{"compound": "δ-MoN", "space_group": "P63mc", "method": "PBE+D2", "V/N [A^3/atom]": 9.9, "lab value": "volume = 10.01 Å³/atom (diffraction)"}
{"compound": "SnGeC14", "space_group": "No. 115", "system": "-0.5% biaxial strain in the (001) plane", "method": "DFT (PBE)", "lowest optical phonon frequency at Γ (imaginary shown as negative) [1/cm]": 218.9, "mean clamped-ion dielectric constant": 7.117}
{"compound": "InY2N3", "space_group": "No. 164", "method": "DFT-LDA", "CBM effective mass [m₀]": 0.40}
{"compound": "Nb3TaP4", "space_group": "No. 25", "system": "+2.4% biaxial strain in the (010) plane, other dimensions held", "method": "SCAN", "computed band gap Eg [eV]": 0.00}
{"compound": "ferrous fluoride (FeF2)", "space_group": "No. 136", "method": "DFT (PBE)", "largest single-site spin moment (m_max) [Bohr magnetons]": 3.767, "lab value": "ordered moment = 4 μB (for Fe, 23 K)"}
{"compound": "Ni3W2Si Laves phase", "system": "-1.5% uniaxial strain along [0001], other dimensions held", "method": "DFT (PBE)", "D(E) averaged from about 0.4 eV below to about 0.4 eV above EF [states/eV per atom]": 0.940, "strain energy Es [meV per atom]": 4.514, "uniaxial stress (tension positive) [GPa]": -7.821}
{"compound": "LiNbO3", "space_group": "C2/m", "system": "-1.6% uniaxial strain along [100]", "method": "DFT (PBEsol)", "hole eff. mass (directional harmonic avg.) [m₀]": 1.428, "strain energy Es [meV per atom]": 1.861, "uniaxial stress (tension positive) [GPa]": -2.756}
{"compound": "antifluorite Li2Te", "space_group": "Fm-3m", "method": "HSE06@PBE", "computed minimum direct band gap [eV]": 3.932}